Calculated properties

At the HSE06 hybrid DFT level, tetragonal ZnGaAlTe4 (I-4, #82) shows a calculated band gap of 1.6 eV.

According to HSE06 hybrid DFT, monoclinic POI2Br (C2/m, #12) has a calculated band gap of 3.0 eV.

At the r2SCAN meta-GGA level, orthorhombic Lu2NpSc2Pt5 (Cmcm, #63) shows a formation energy of -1.3 eV/atom.

At the r2SCAN meta-GGA level, TiTaNi4 (P4/mmm) shows a density of 10.21 g/cm³, an energy above competing phases of 56 meV/atom, a cohesive energy of 5.56 eV/atom and a states at Fermi level of 0.41 per eV per atom.

According to optB86b-vdW, tetragonal selenium diiodide (P42/mnm, #136) has a density of 4.55 g/cm³ and an energy above competing phases of 111 meV/atom.

According to r2SCAN meta-GGA, NaFe2P2 (I4/mmm) has a volume of 14 Å³/atom.

According to DFT (PBE), orthorhombic ScPtGa (Pnma, #62) has a net magnetic moment of 0.0 μB/atom.

At the r2SCANh level, trigonal SrMgCdP2 (P3m1, #156) shows a volume of 23 Å³/atom.

At the r2SCAN meta-GGA level, hexagonal Mg2PbN (P63/mmc, #194) shows a net magnetic moment of 0.0 μB/atom.

At the r2SCAN meta-GGA level, forsterite (magnesium orthosilicate) (Pnma, #62) shows a formation energy of -3.1 eV/atom. When Mg2SiO4 (Pnma) is measured, the formation enthalpy is -2177 kJ/mol (298 K, Kubaschewski's thermochemical tables).

At the HSE06 hybrid DFT level, orthorhombic K2CuAs (Cmcm, #63) shows a calculated least direct gap of 2.02 eV.

According to DFT (PBE), triclinic PbMgSiO4 (P1, #1) has a volume of 16 Å³/atom.

At the r2SCAN+U level, ordered inverse spinel Mg2VO4 (P4122, #91) (element: Li) shows a mean binding energy of Li in the voids of 2.31 eV per atom, a mean voltage on filling with Li of 2.31 V, a swelling on filling with Li of -0.8 %, a Li atoms taken up per formula unit of 1 and an energy above rivals once filled with Li of 14 meV per atom.

At the r2SCAN meta-GGA level, orthorhombic K3CrMn2P3 (Pmmn, #59) shows a formation energy of -0.6 eV/atom.

According to r2SCAN+rVV10, monoclinic Sr4SiI4 (C2/m, #12) has a volume of 40 Å³/atom.

According to HSE06 hybrid DFT, orthorhombic BaBiO2Br (Cmcm, #63) has a net magnetic moment of 0.0 μB/atom.

According to r2SCAN meta-GGA, rhombohedral K4Ta3NbO12 (R-3m, #166) has a volume of 15 Å³/atom.

At the HSE06+D3 level, orthorhombic LaZrO2N (P212121, #19) shows a calculated least direct gap of 3.57 eV, a density of 6.72 g/cm³ and an energy above competing phases of 16 meV/atom. In experiments on LaZrO2N (Pnma), the band gap is 2.8 eV.

According to PET-OMat corrected by r2SCAN, by classical dynamics at 300 K, trigonal LaPrN2 (P3m1, #156) (temperature: 1200) has a linear thermal expansion at 300 K in dynamics under a potential corrected by DFT of 1.4 10⁻⁶/K.

At the r2SCAN meta-GGA level, YSc(BO3)2 (R-3) shows a bulk modulus of 161 GPa.

According to r2SCAN meta-GGA, cubic manganese molybdate (F-43m, #216) has a volume of 27 Å³/atom. As measured, MnMoO4 (C2/m) has a volume of 14.23 Å³/atom (diffraction).

According to HSEsol, rhombohedral Ba3BiO3Br3 (R3m, #160) has a calculated least direct gap of 5.28 eV and a density of 5.44 g/cm³.

According to r2SCAN meta-GGA, tetragonal CmCuPO (P4/nmm, #129) has a largest atomic moment of 6.29 μB, a magnetisation of 0.00 T, a size of the spin polarisation at Fermi level of 0.0 % and a lead of parallel spins over the best other order of -28 meV per magnetic atom.

According to r2SCAN meta-GGA, TiPt2 (I4/mmm) has a formation energy of -0.9 eV/atom.

At the r2SCAN+U level, monoclinic FrFeF3 (C2, #5) shows a largest atomic moment of 3.44 μB, a magnetisation of 0.00 T and a lead of parallel spins over the best other order of -8 meV per magnetic atom.

At the DFT (PBE) level, trigonal SrMn2P2 (P-3m1, #164) shows a density of 4.35 g/cm³, an energy above competing phases of 92 meV/atom, a cohesive energy of 3.96 eV/atom and a states at Fermi level of 0.49 per eV per atom.

At the r2SCAN+rVV10 level, monoclinic TlAuS2 (P21/c, #14) shows a shear modulus of 11.9 GPa and a Young's modulus of 31.5 GPa.

According to PBE0, orthorhombic LiBC2O6 (Pnn2, #34) has a calculated band gap of 8.5 eV.

At the HSE06 hybrid DFT level, 6H-lead iodide shows a calculated least direct gap of 2.94 eV. In experiments on PbI2 (P-3m1), the band gap is 2.55 eV.

According to r2SCAN+U with independent particles and r2SCAN+U's gap, at long wavelengths, infinite-layer SrFeO2 (P4/mmm) (gap: own, wavelength: 589, thickness: 500) has a long-wave refractive index by independent particles of 2.22 and a long-wave birefringence by independent particles of 0.225.

At the the Bethe-Salpeter equation (on r2SCAN's bands, from HSE06's gap) level, BeSO4 (P3121) (gap: HSE06) shows a photon energy of the first bright exciton (counted from HSE06's gap) of 7.90 eV.

At the DFT (PBE) level, monoclinic VP2O7 (P21, #4) shows a density of 2.85 g/cm³, an energy above competing phases of 6 meV/atom and a cohesive energy of 5.61 eV/atom.